With HSE, we obtain for ordered GaSb0.25P0.75 [P-43m] (same cell size and shape as Al4SbP3) a computed band gap of 1.10 eV.

Calculations on a free-standing 2D crystal of ordered Sn0.5Ge0.5Sb2Te4 with LDA yield a computed band gap of 0.46 eV.

With rev-vdW-DF2, we obtain for CuMnSb [I-4m2] (+2% biaxial strain in the (100) plane) a computed band gap of 0.00 eV. As measured, unstrained CuMnSb (F-43m) has a band gap of 0 eV (a metal, no gap).

With WC, we obtain for cubic MoC a computed band gap of 0.00 eV. Experiment gives it a band gap of 0 eV (NaCl type, a metal, no gap).